Simulation summary

| crystal | symmetry | case | experiment | functional | remark | volume [Å³/atom] |
|---|---|---|---|---|---|---|
| V3PtB4 | Pmmm | - | - | GGA-PBEsol | - | 9.3 |
| MoWCo3 | Cc, #9 | - | - | EAM (force field) | - | 12.8 |
| PdO2F | C2221, #20 | -3% isotropic strain within the (010) plane | - | r2SCAN+SOC | - | 11.0 |
| K2HgSiTe4 | I-42m | +1.5% uniaxial strain along [001] | - | GGA-PBEsol | - | 32.3 |
| L12 FePd3 | - | -1.6% axial strain in the [110] direction | - | r²SCAN | - | 14.3 |
| Mo3CrAl2C2 | P3m1, #156 | - | - | GGA-PBEsol | - | 12.5 |
| MgMoMn2B4 | Pmmm, #47 | - | - | r²SCAN | - | 9.6 |
| V4ZnSnC2 | P-6m2, #187 | - | - | r²SCAN | - | 12.6 |
| FeTi2Si2 | P4/mbm, #127 | +0.5% isotropic strain within the (100) plane | - | GGA-PBEsol | - | 13.7 |
| Hf2Pt3Cu3 | Pmmm | at 3 GPa | - | GGA-PBEsol | - | 14.8 |
| ZrNbGa4 | P6/mmm, #191 | - | - | r²SCAN | - | 16.7 |
| ZrVSb | I4/mmm, #139 | - | - | PET-MAD-S 1.6 (machine-learned potential) | - | 19.5 |
| FrKLuAgCl6 | F-43m | - | - | PET-MAD-S 1.6 (machine-learned potential) | - | 29.4 |
| Zn2Hg2STe3 | P3m1 | - | - | Stillinger-Weber (force field) | - | 28.7 |
| TiCo4Al3 | I4/mmm, #139 | at 9 GPa | - | GGA-PBEsol | - | 11.1 |
| HgTe | P63/mmc, #194 | at 0.5 GPa | HgTe (F-43m) at ambient pressure: volume 33.70 Å³/atom (diffraction) | r²SCAN | doubtful: it relaxed to a cell whose proportions differ from the given one's by over 8% | 35.7 |